Q: What does r2SCAN+rVV10 give for PdTa₂O₇ in Pnma?
A: The atomic volume is 11.5 Å³ per atom.

Q: What does r2SCAN+rVV10 give for Ta₃Bi₅ in P2₁/m?
A: The E_f is 0.02 eV atom⁻¹.

Task: estimate the r²SCAN result for Ni₅B₃ in Pnma.
Answer: density 7.89 g/cc, ΔE vs. competing phases 20 meV atom⁻¹, E_coh per atom 5.50 eV atom⁻¹ and DOS at EF 0.51 per eV per atom

Q: What does r2SCAN+rVV10 give for RuSiO₆ in P4̄2₁m?
A: The E_f is -1.47 eV atom⁻¹.

Task: estimate the r²SCAN result for FeInO₃ in Pnma.
Answer: bulk modulus B0 194 GPa

Q: What does r²SCAN give for Al₃NbO₆ in P1?
A: The density is 4.55 g/cc, the ΔE vs. competing phases is 55 meV atom⁻¹ and the E_coh per atom is 6.50 eV atom⁻¹.

Q: What does r2SCAN+rVV10 give for ZrVSbO₇ in Cmce?
A: The E_f is -2.49 eV atom⁻¹.

Q: What does r2SCAN+rVV10 give for CdIn₂SnAs₄ in I4̄2m?
A: The atomic volume is 28.1 Å³ per atom.

Q: What does r²SCAN give for the (130) face of Pt₃Ge₂ in Cmcm?
A: The specific surface energy is 1.03 J/m².

Q: What does r²SCAN give for MgMnB4 in Pbam (no spin)?
A: The density is 3.96 g/cc, the E_coh per atom is 5.19 eV atom⁻¹ and the DOS at EF is 0.313 per eV per atom.

Task: estimate the r²SCAN result for Hg₂SiSF₆ in Fd3̄m.
Answer: total magnetic moment per atom 0.00 μB per atom

Task: estimate the r²SCAN result for PaNiAg₄ in F4̄3m (remark: the magnetic order is undecided).
Answer: largest site-resolved magnetic moment 0.45 μ_B, saturation magnetisation μ_0M_s 0.05 T, abs(P(EF)) 18 % and energy advantage of parallel spin alignment over the best alternative arrangement 2 meV per magnetic atom

Q: What does r²SCAN give for LiCrS₂ in P6₃mc?
A: The largest site-resolved magnetic moment is 2.74 μ_B, the saturation magnetisation μ_0M_s is 0.00 T and the energy advantage of parallel spin alignment over the best alternative arrangement is -7 meV per magnetic atom.
As measured, LiCrS2 (P-3m1) has an ordered moment of 2.26 μB (powder, for Cr, neutron diffraction).

Q: What does r²SCAN give for fcc germanium?
A: The total magnetic moment per atom is 0.00 μB per atom.

Task: estimate the r²SCAN result for NaMgScTeO₆ in P2₁.
Answer: shear elastic modulus 78 GPa and E 198 GPa

Task: estimate the r2SCANh result for alpha-diboron trioxide.
Answer: theoretical energy gap 8.37 eV
In the lab, it shows a band gap of 9.0 eV (α, hexagonal).

Task: estimate the r²SCAN result for Mg₃FeInN₄ in P2/m.
Answer: largest site-resolved magnetic moment 3.24 μ_B and saturation magnetisation μ_0M_s 0.00 T

Task: estimate the r²SCAN result for SrMgPF in P3̄m1.
Answer: E_f -2.30 eV atom⁻¹

Q: What does r2SCAN+rVV10 give for SiO₂ (silicon(IV) oxide) in Cmc2₁?
A: The theoretical energy gap is 6.43 eV.
In the lab, SiO2 (phase not stated) shows a band gap of 9.0 eV (indirect).

Q: What does r2SCAN+rVV10 give for IrCdIn in C2/c?
A: The density is 13.03 g/cc, the ΔE vs. competing phases is 154 meV atom⁻¹, the E_coh per atom is 3.88 eV atom⁻¹ and the DOS at EF is 0.21 per eV per atom.

Task: estimate the r2SCAN+rVV10 result for Ni₂Au₂Se₅ in P2/m.
Answer: atomic volume 21.6 Å³ per atom

Task: estimate the r2SCAN+rVV10 result for SiAs₂S₅ in P1̄.
Answer: theoretical direct gap Eg^dir 2.30 eV

Q: What does HSE06 give for Ag₆O(SeO₄)₂ in Fm3̄m (nonmagnetic calculation)?
A: The E_f is -0.37 eV atom⁻¹.

Q: What does r²SCAN give for the (20-21) surface of Zr3Os3Si2B in P-62m?
A: The E_vac − EF is 4.26 eV.